Within WC, a (11-20)-oriented Pb$_{2}$SnS$_{2}$Se surface (space group P3m1) (4.3 Å slab) is found to have a calculated lowest direct bandgap of 1.541 eV. a (11-20)-oriented TiSiC$_{2}$ surface (space group P6$_{3}$mc) (8.1 Å slab) was studied in HSE, where its calculated lowest direct bandgap equals 1.400 eV. The (11-20) surface of Ga3PAsSb (space group P3m1) (8.2 Å film) was studied in GGA-PBE, where its calculated lowest direct bandgap equals 1.099 eV. a (11-20)-oriented Zn$_{2}$SSe surface (space group P3m1) (5.8 Å slab) was studied in HSE06@PBE, where its calculated lowest direct bandgap equals 3.607 eV. Within HSE, a freestanding sheet of GeTiO$_{3}$ (space group R-3) (2-layer stack) (remark: doubtful: the cells may differ in a second way, such as a distortion that only some of them made, so their differences needn't come from the stated change) is found to have a calculated lowest direct bandgap of 2.494 eV. a (11-20)-oriented ScGaN$_{2}$ surface (space group P3m1) (8.4 Å slab) was studied in HSE, where its calculated lowest direct bandgap equals 2.925 eV. In the lab, bulk GeS (Pnma) shows a smallest direct gap of 1.59 eV (single crystal, 295 K, photoreflectance). The (11-20) surface of GeS (space group R3m) (5.6 Å film) was studied in HSE06@PBE, where its calculated lowest direct bandgap equals 1.325 eV. Sc3C2F (space group P-3m1) was studied in rSCAN, where its calculated lowest direct bandgap equals 0.652 eV. GeBi2SeTe3 (space group R3m) was studied in rev-vdW-DF2, where its calculated lowest direct bandgap equals 0.321 eV. Bi$_{2}$Sb$_{2}$SeTe$_{5}$ (space group Cm) was studied in GGA-PBE, where its calculated lowest direct bandgap equals 0.150 eV. Experimentally, bulk SrS (NaCl structure, Fm-3m) has a smallest direct gap of 4.83 eV (2 K, at X). Within HSE, a (110)-oriented rock-salt strontium monosulfide surface (12.8 Å slab) is found to have a calculated lowest direct bandgap of 3.022 eV. When MgSiN2 (Pna21) is measured, the smallest direct gap is 6.35 eV (film, optical transmittance). Within AM05, a (100)-oriented orthorhombic magnesium silicon nitride surface (7.9 Å slab) is found to have a calculated lowest direct bandgap of 2.363 eV. Experimentally, bulk InS (β, orthorhombic) has a smallest direct gap of 2.58 eV. Within HSE06@PBE, a freestanding sheet of indium(II) sulfide (InS) (space group P6$_{3}$/mmc) (layer number N = 1) is found to have a calculated lowest direct bandgap of 2.757 eV. A sheet of PbSnBr4 (space group C2/m) (2 layers) was studied in rev-vdW-DF2, where its calculated lowest direct bandgap equals 2.414 eV. When bulk SiC (3C, F-43m) is measured, the smallest direct gap is 6.0 eV (298 K). Within PBEsol+D3, a (110)-oriented β-carborundum surface (H-terminated 6.2 Å slab) is found to have a calculated lowest direct bandgap of 2.382 eV. Within GGA-PBEsol, a freestanding sheet of WMoS$_{3}$Se (space group Cm) (layer number N = 1) is found to have a calculated lowest direct bandgap of 1.784 eV. When bulk Si (Fd-3m) is measured, the smallest direct gap is 3.4 eV (300 K). Within HSE06@PBE, a (111)-oriented diamond cubic elemental silicon surface (H-terminated 6.3 Å slab) is found to have a calculated lowest direct bandgap of 2.773 eV. Within HSE, PbZnO$_{2}$ (space group P4mm) is found to have a calculated lowest direct bandgap of 3.231 eV. Within PBE+D3, a (100) film of SnO2 (about 11 Å thick) is found to have a calculated lowest direct bandgap of 1.128 eV. a (010)-oriented SnGeSiN$_{4}$ surface (space group P2$_{1}$/m) (6.3 Å slab) was studied in HSE03, where its calculated lowest direct bandgap equals 1.516 eV. When bulk PbGeS3 (monoclinic, P21/c) is measured, the band gap is 2.4 eV. Within GGA-PBE, a freestanding sheet of PbGeS$_{3}$ (space group P2$_{1}$/c) (layer number N = 1) is found to have a calculated lowest direct bandgap of 2.236 eV. a (010)-oriented BaZn$_{2}$As$_{2}$ surface (space group Pnma) (4.2 Å slab) was studied in DFT-LDA, where its calculated lowest direct bandgap equals 0.863 eV. Within HSE06@PBE, a (010)-oriented MgCd$_{2}$S$_{3}$ surface (space group Imm2) (12.2 Å slab) is found to have a calculated lowest direct bandgap of 2.945 eV. a (11-20)-oriented Ga$_{2}$AlAs$_{2}$Sb surface (space group P3m1) (10.3 Å slab) was studied in HSE, where its calculated lowest direct bandgap equals 1.585 eV.